1. Cs4Te3Se2S (space group P1): r2SCAN+rVV10 magnetic moment per atom 0.00 Bohr magnetons per atom
2. ordered In1.5Al0.5F3 (space group R-3): an optimally tuned hybrid (PBE-based) short-range HFX fraction αSR (tuned) 52.7 %, spread of the Wannier function used for tuning 2.45 Å²
3. tin tantalum oxide SnTa2O6 (space group P2/c): DFT-r2SCAN ρ 7.27 g/cm³, energy relative to the most stable decomposition products 262 meV per atom, energy of cohesion 6.51 eV per atom
4. Ag2KSbS4 (space group I-42m): DFT-HSE06 calculated VBM–CBM gap 1.41 eV
5. scheelite-type MoSrO4 (space group I4_1/a): DFT-r2SCAN compression modulus 73 GPa [experimental value: bulk modulus = 71 GPa (scheelite, powder, 300 K, high-pressure x-ray diffraction)]
6. strontium manganese oxide SrMn2O3 (space group Cmc2_1): r2SCAN+U magnetic moment per atom 0.00 Bohr magnetons per atom
7. Ag3Au3In intermetallic (space group Imm2), (001) slab: DFT-r2SCAN surface energy per unit area 0.71 J/m2
8. scandium tungsten carbide ScWC2 (space group P6_3/mmc): DFT-r2SCAN elastic shear modulus 60 GPa, modulus of elasticity in tension 167 GPa
9. GeSi2As3 (space group C2/m): r2SCAN+rVV10 cell volume per atom 23.2 A^3/atom
10. magnesium aluminum oxide MgAl2O4 (space group Imma): DFT-r2SCAN magnetic moment per atom 0.00 Bohr magnetons per atom
11. thallium lutetium scandium telluride Tl2LuSc5Te10 (space group C2/m), (10-1) slab: DFT-r2SCAN surface energy per unit area 0.35 J/m2
12. pyrite-type MgTe2 (space group Pa-3), (201) slab: DFT-r2SCAN surface energy per unit area 0.42 J/m2
13. AsP7 (space group P1), carriers: holes, per-atom: 0.1: DFT-r2SCAN r2SCAN superconducting transition temperature at a doping of 0.1 holes per atom 12.6 K, r2SCAN superconducting transition temperature from anisotropic theory with 0.1 holes per atom 13.3 K, r2SCAN electron-phonon coupling constant λ at a doping of 0.1 holes per atom 1.03, logarithmic average phonon frequency ω_log at 0.1 holes per atom in r2SCAN 14.9 meV
14. NiRuAl2 (space group Fm-3m): DFT-r2SCAN formation enthalpy -0.73 eV per atom
15. magnesium niobium oxide MgNb2O4 (space group P6_3/mmc): G0W0 with spin-orbit coupling calculated VBM–CBM gap 2.11 eV
16. Al2MgGeAs4 (space group I-4): r2SCAN+rVV10 ρ 3.98 g/cm³, energy of cohesion 3.65 eV per atom
17. gallium telluride Ga2Te5 (space group I4/m), (101) slab: r2SCAN+rVV10 surface energy per unit area 0.43 J/m2
18. schafarzikite-type ZnSb2O4, temperature: 900, carriers: holes, doping: 19: DFT-r2SCAN input longitudinal modulus for the AMSET calculation 79 GPa
19. Ti2WRe intermetallic (space group Fm-3m), (110) slab: DFT-PBEsol surface energy per unit area 2.68 J/m2
20. Hf3CN2F10 (space group C2/m): r2SCANh static relative permittivity 6.4
21. aluminum rhodium oxide Al4Rh2O9 (space group P-3c1), temperature: 300: DFT-HSE06 κL along c at room temperature (HSE06, phonon BTE) 25.50 W m-1 K-1
22. NaGeSi5 (space group Pnma): DFT-r2SCAN formation enthalpy 0.04 eV per atom
23. neodymium cadmium telluride Nd2CdTe4 (space group Fd-3m): r2SCAN+rVV10 elastic shear modulus 12 GPa, modulus of elasticity in tension 34 GPa
24. HfZr2Pd3Pt6 (space group P4/mmm): DFT-r2SCAN calculated VBM–CBM gap 0.00 eV